{"compound": "orthorhombic ZrSiO4", "space_group": "Cmmm, no. 65", "expt.": "ZrSiO4 (phase not stated): static permittivity 12.6", "method": "DFT-PBEsol", "static permittivity": 27.9}
{"compound": "monoclinic Ga2Al2P2AsSb", "space_group": "Cm, no. 8", "system": "-0.5% isotropic strain within the (100) plane", "method": "HSE06@PBE", "calculated band gap [eV]": 1.27}
{"compound": "monoclinic SnZn2GeO6", "space_group": "C2/m, no. 12", "system": "uniaxial strain ∥ [001]: +1%", "method": "DFT-r2SCAN", "remark": "doubtful", "hole mass (harmonic mean over directions) [m_e]": 1.444}
{"compound": "tetragonal ZnMgO2", "space_group": "P-4m2, no. 115", "system": "-0.75% isotropic strain within the (001) plane", "method": "PBE+U+D3(BJ)", "mean electronic relative permittivity": 3.699}
{"compound": "cubic PbTiCa2O6", "space_group": "Fm-3m, no. 225", "method": "AM05", "calculated smallest direct gap [eV]": 2.280}
{"compound": "rhombohedral NbTaLi2O6", "space_group": "R3, no. 146", "system": "+4.5% isotropic strain within the (0001) plane", "method": "HSE06@PBE", "calculated band gap [eV]": 5.84}
{"compound": "TiMoSe4", "system": "2D form, using the HfTiSe4 cell parameters", "method": "DFT-PBE", "density of states within about 0.2 eV of the Fermi level [states/eV per atom]": 0.655, "spin polarisation near the Fermi level [%]": -1.36, "largest spin moment on one atom [μB]": 0.516}
{"compound": "Hg5Se4Te", "space_group": "I-4m2", "method": "DFT (LDA)", "energy of formation [eV/atom]": -0.18}
{"compound": "GeBiSb3Te7", "space_group": "P3m1", "method": "GW (G0W0 from PBEsol)", "remark": "doubtful: the step to a band edge, which was taken from another method's bands, may not hold here", "calculated band gap [eV]": 0.31}
{"compound": "CuBr", "system": "2D form", "method": "DFT-r2SCAN", "mean in-plane Young's modulus of the sheet [N/m]": 26.33}
{"compound": "hexagonal Ni6BSi2", "space_group": "P-62m, no. 189", "system": "-0.8% isotropic strain within the (10-10) plane", "expt.": "unstrained Ni6BSi2 (P-62m): volume 10.38 Å³/atom (diffraction)", "method": "DFT (LDA)", "volume [Å³/atom]": 9.7}
{"compound": "GdRhAl", "space_group": "Pnma", "method": "PBE+U", "largest spin moment on one atom [μB]": 6.930}
{"compound": "rhombohedral Hg6PAs3", "space_group": "R-3m, no. 166", "system": "using the Cd6PAs3 cell parameters", "method": "DFT-PBEsol", "density of states at the Fermi level [states/eV per atom]": 0.442}
{"compound": "orthorhombic Nb2HfPb3O9", "space_group": "Cmmm, no. 65", "system": "-3% isotropic strain within the (001) plane", "method": "DFT-PBEsol", "longest distance from Pb to its first shell of neighbours [Å]": 2.874, "strain normal to the (001) plane [%]": 2.014}
{"compound": "orthorhombic GeSi2O6", "space_group": "C222, no. 21", "system": "-0.8% isotropic strain within the (010) plane", "method": "rigid-ion Morse (force field)", "volume [Å³/atom]": 14.8}
{"compound": "ilmenite CdTiO3", "space_group": "R-3", "method": "DFT-PBEsol", "lowest optical phonon at the zone centre (negative if imaginary) [cm⁻¹]": 111.8, "mean electronic relative permittivity": 5.767, "long-wavelength refractive index (mean over directions)": 2.401, "birefringence (extraordinary less ordinary index)": -0.160}